Calculated properties

With B3LYP, we obtain for a neutral N vacancy in Si2N2O (Cmc21) (30-atom cell) (remark: doubtful) a theoretical largest gap near E_F of 2.137 eV.
With GGA-PBEsol, we obtain for the (010) facet of orthorhombic NiP (nickel monophosphide) (Pbca) (d_slab = 6.9 Å) a N(E) within ~0.4 eV of E_F of 0.469 states/eV per atom.
With GGA-PBEsol, we obtain for the (11-20) facet of hexagonal MoHfN2 (P-6m2) (d_slab = 5.4 Å) a γ_surf of 1.18 J/m^2.
Calculations on the (10-10) surface of Al2NP (R-3m) (5.4 Å film) with GGA-PBE yield a WF of 4.65 eV.
Calculations on Al3Ge (P63/mmc) with PBE+D3(BJ) yield a theoretical band gap E_g of 0.00 eV.
Calculations on a chlorine dopant on a sulfur site (site 1 of 2) in triclinic ReSSe (P-1) (25% Cl-doped) with PBE+D3(BJ) yield a unit cell dimension a of 6.509 Å, a cell length b of 6.595 Å, a c of 6.985 Å, a mean distance between the dopant and its 3 nearest neighbours of 2.615 Å and a relative variation of the volume per atom of 1.950 %.
Calculations on the (001) facet of face-centered cubic platinum (d_slab = 3.9 Å) with GGA-PBE yield a N(E) within ~0.2 eV of E_F of 1.893 states/eV per atom.
Calculations on trigonal ZnMg2PAs (P3m1) with GGA-PBE yield a theoretical largest gap near E_F of 0.655 eV and a theoretical E_gap (HOMO-LUMO) of 0.655 eV.
With SevenNet-0 (machine-learned potential), we obtain for ZB gallium arsenide a highest zone-center phonon frequency of the computed cell of 217.2 1/cm.
Calculations on orthorhombic Zn4Te2SSe (Amm2) with PET-OMAD-S (machine-learned potential) yield a bulk elastic modulus of 57 GPa.
With GGA-PBE, we obtain for a niobium dopant on a hafnium site (site 2 of 2) in rhombohedral ordered Hf0.75Zr0.25C (R-3m) (substitution level 1/12) a unit cell dimension a of 3.288 Å, a c of 32.23 Å, a mean distance between the dopant and its 6 nearest neighbours of 2.287 Å and a relative variation of the volume per atom of -0.768 %.
Calculations on rhombohedral SnZn2SiO6 (R3) with GGA-PBE yield a V/N of 10.7 Å³/atom.
Calculations on the (11-20) facet of rhombohedral In4AuCo (R-3m) (d_slab = 6.8 Å) with MACE-MPA-0 (machine-learned potential) yield a γ_surf of 0.73 J/m^2.
Calculations on substitutional gold in fcc copper (substitution level 1/27) with MACE-MPA-0 (machine-learned potential) yield a substitution energy E_sub of -0.02 eV.
Calculations on the (010) facet of orthorhombic NiCoB2 (Pmc21) (d_slab = 3.9 Å) with GGA-PBE yield a mean nearest-neighbor separation of 1.842 Å, a slab thickness between the outermost nuclei of 2.493 Å and a shortest interatomic distance of 1.693 Å.
With PBE+D3(BJ), we obtain for an ultrathin sheet of 2H-tin disulfide (4 layers thick) an electron affinity of 5.20 eV. When SnS2 (P-3m1) is measured, the electron affinity is 4.24 eV.
With PW91, we obtain for the (10-10) facet of α-quartz silica (d_slab = 10.0 Å) (remark: doubtful: it includes the strain energy of another functional's geometry) a γ_surf of 1.93 J/m^2. As measured, it has a surface energy of 1 J/m² (quartz, single crystal, (10-10) face).
With LDA, we obtain for the (001) facet of cubic Sr (strontium) (Im-3m) (d_slab = 7.0 Å) (remark: doubtful) a WF of 2.67 eV. Measurements on Sr (Fm-3m) find a work function of 2.59 eV (experimental value quoted from Michaelson's 1977 compilation).
With r²SCAN, we obtain for an antimony dopant on a germanium site (site 4 of 5) in rhombohedral Ge5Si9 (R3m) (substitution level 1/15) a substitution energy E_sub of 1.28 eV.
With PET-OMat-S (machine-learned potential), we obtain for trigonal Nb2Ta2C3N (P3m1) a formation enthalpy of -0.66 eV per atom.
Calculations on a neutral Ti vacancy in HfTiSi4 (Amm2) (under -2.4% of biaxial strain in the (010) plane (on the ordered crystal's own axes), 30-atom cell) with LDA yield a N(E) within ~0.4 eV of E_F of 0.262 states/eV per atom.
With HSE06@PBE, we obtain for the (110) surface of RbKCl2 (P4/mmm) (19.7 Å film) a theoretical minimum direct band gap of 6.025 eV.
With SCAN, we obtain for a sheet of GeBi2Te4 (R-3m) (1 layer) an electron affinity of 4.22 eV.
With r²SCAN, we obtain for the (0001) facet of trigonal SnO2 (tin dioxide) (P3221) (d_slab = 10.6 Å) a theoretical band gap E_g of 2.22 eV. In experiments on bulk SnO2 (tetragonal), the band gap is 3.6 eV (bulk value).